Calculated properties

## LaTaSe4 [No. 36], at 1 GPa
r²SCAN results
volume per atom: 26.1 Å³ per atom

## Tl2TeCl6 [No. 225], -1% uniaxial strain along [001]
PET-MAD-S 1.6 (machine-learned potential) results
volume per atom: 28.8 Å³ per atom
experiment: unstrained Tl2TeCl6 (Fm-3m): volume = 28.68 Å³/atom (diffraction)

## α-pentatantalum trisilicide, +0.8% biaxial strain in the (001) plane
r²SCAN results
volume per atom: 16.0 Å³ per atom
experiment: unstrained Ta5Si3 (I4/mcm): volume = 15.76 Å³/atom (diffraction)

## Cu2NiSn [No. 216]
r²SCAN results
volume per atom: 13.5 Å³ per atom
experiment: Cu2NiSn (Fm-3m): volume = 13.26 Å³/atom (diffraction)

## PtPb4 [Ccce]
PBE results
volume per atom: 29.1 Å³ per atom
experiment: PtPb4 (P4/nbm): volume = 26.55 Å³/atom (diffraction)

## CsLaSn2S6 [P4/mmm]
PET-OMat-S (machine-learned potential) results
volume per atom: 25.9 Å³ per atom

## Ni3Sn2Sb2 [No. 8], +1% biaxial strain in the (001) plane
SevenNet-0 (machine-learned potential) results
volume per atom: 18.6 Å³ per atom

## LaAs2AlO6 [No. 146], at 7.5 GPa
PET-OMat-S (machine-learned potential) results
volume per atom: 12.6 Å³ per atom

## Ba2ZrTiO6 [P4/mmm], -1% biaxial strain in the (100) plane
PBEsol results
volume per atom: 13.4 Å³ per atom

## CdSnSiGeO7 [No. 1]
PET-OMAD-S (machine-learned potential) results
volume per atom: 12.5 Å³ per atom

## RbLiCuBr4 [I-4m2]
PBEsol results
volume per atom: 34.1 Å³ per atom

## Pb2TiSnO6 [No. 25]
PBE results
volume per atom: 13.5 Å³ per atom